Calculated properties

1. Nb$_3$NiMo$_4$ [P4/mmm]: DFT-PBEsol lowest optical phonon at the zone centre (negative if imaginary) 65.58 cm⁻¹
2. Au$_2$In$_2$SnSb [R3m]: DFT-PBEsol lowest optical phonon at the zone centre (negative if imaginary) 32.01 cm⁻¹, resistivity from phonons at 300 K (in the basal plane) 18.51 μΩ cm, resistivity from phonons at 300 K (along c) 20.38 μΩ cm, electron-phonon coupling constant λ 0.531, electrons' mean free path at 300 K 8.022 nm
3. Li2SnPbBr6 [Pm]: DFT-r2SCAN volume 32 Å³/atom
4. Ba$_2$Ir [P6$_3$mc]: DFT-r2SCAN energy of formation -0.1 eV/atom
5. SnGe$_3$ [R$\bar{3}$m], +1% uniaxial strain along [11-20]: r2SCAN+SOC density of states within about 0.2 eV of the Fermi level 0.031 states/eV per atom
6. YLuNi2Sb2 [P-4m2], 2 + 2 superlattice: DFT-PBEsol volume 20 Å³/atom
7. LaYMo$_2$N$_6$ [Amm2]: DFT-PBEsol (remark: without LO-TO splitting) top optical phonon 926 cm-1
8. ZrCu2Ni2Ga [Imm2], +1% biaxial strain in the (001) plane: DFT-r2SCAN volume 13 Å³/atom
9. SrCaAu$_2$Al$_2$ [P$\bar{3}$m1]: r2SCAN+D3(BJ)-ATM+SOC energy of formation -0.7 eV/atom
10. ZrGeO4 [I41/a]: PET-OMAD-S (machine-learned potential) (remark: without LO-TO splitting) top optical phonon 760 cm-1; vs expt.: highest zone-centre phonon = 802 cm⁻¹ (powder, Raman spectroscopy)
11. calcium diphosphate (Ca$_2$P$_2$O$_7$) [C2/m]: DFT-PBEsol bulk modulus 96 GPa
12. Hf3Ti5In2 [C2]: DFT-r2SCAN density of states within about 0.4 eV of the Fermi level 1.069 states/eV per atom, highest zone-centre vibration of the computed cell 238.1 cm⁻¹, energy of mixing from Ti4In and Hf4In in the Immm structure 20.99 meV/atom
13. Ag$_2$GeS$_3$ [Cc], +1% biaxial strain in the (010) plane: DFT-PBEsol energy relative to the unstrained cell 1.123 meV/atom, mean in-plane stress, positive in tension 0.837 GPa
14. ZnHfO$_3$ [R$\bar{3}$]: DFT (LDA) (remark: doubtful: it includes the strain energy of another functional's geometry) energy of formation -3.0 eV/atom
15. Zr$_2$TiVN$_4$ [P3m1]: PET-OMat-S (machine-learned potential) volume 11 Å³/atom
16. MgCu$_2$GeTe$_4$ [I$\bar{4}$2m]: DFT-PBEsol bulk modulus 52 GPa
17. RbBeCl3 [Cmc21], +0.8% uniaxial strain along [001]: DFT-r2SCAN theoretical smallest direct gap 6.155 eV
18. YScP$_2$ [P4/mmm]: DFT-r2SCAN bulk modulus 94 GPa
19. Ag$_5$Zn [P$\bar{6}$m2]: PET-MAD-S 1.6 (machine-learned potential) elastic constant C44 26.39 GPa, Poisson's ratio (Hill average) 0.337, longitudinal speed of sound in a polycrystal 3.554 km/s, transverse speed of sound in a polycrystal 1.764 km/s, elastic Debye temperature 229.7 K
20. NbVO$_5$ [Ama2]: DFT-PBEsol energy of formation -2.5 eV/atom
21. Zn$_6$S$_3$Se$_2$Te [P3m1], -0.75% biaxial strain in the (0001) plane: DFT-r2SCAN volume 22 Å³/atom
22. AsTe$_2$ [C2/m], +1.5% shear strain between [001] and [010]: DFT (LDA) lowest optical phonon at the zone centre (negative if imaginary) 46.92 cm⁻¹
23. SrBa$_3$S$_4$ [R$\bar{3}$m]: DFT-r2SCAN theoretical smallest direct gap 2.799 eV
24. AgAlSe2 [P3m1], -0.75% uniaxial strain along [1-100]: PBEsol+D3(BJ) volume 20 Å³/atom; vs expt.: unstrained AgAlSe2 (I-42d): volume = 23.83 Å³/atom (diffraction)
25. TiWRuC [P$\bar{6}$m2]: DFT-HSE06 energy of formation -0.4 eV/atom
26. Sr2STe [R-3m]: DFT-r2SCAN elastic constant C33 70.53 GPa, elastic constant C44 34.82 GPa, Poisson's ratio (Hill average) 0.232, longitudinal speed of sound in a polycrystal 4.290 km/s, transverse speed of sound in a polycrystal 2.535 km/s, elastic Debye temperature 262.2 K
27. LiOsF$_6$ [P312]: DFT-PBEsol volume 12 Å³/atom
28. CrZrWN$_3$ [P3m1]: DFT-PBEsol lowest optical phonon at the zone centre (negative if imaginary) 117.3 cm⁻¹
29. SrAg$_2$GaZn [Imm2]: r2SCAN+D3(BJ) density of states within about 0.2 eV of the Fermi level 0.417 states/eV per atom
30. CaZn$_2$Si [R$\bar{3}$m]: DFT-PBEsol bulk modulus 55 GPa
31. Cs$_2$SiS$_3$ [C2/m]: DFT-PBEsol volume 32 Å³/atom
32. calcium peroxide (CaO$_2$) [Cmcm]: DFT-PBEsol density 2.870 g/cm³, mean distance to the nearest neighbour 1.784 Å, lattice constant a 4.500 Å, lattice constant b 8.152 Å, lattice constant c 4.547 Å, mean distance from the Ca site to its 8 nearest neighbours 2.384 Å; vs expt.: CaO2 (I4/mmm): density = 3.23 g/cm³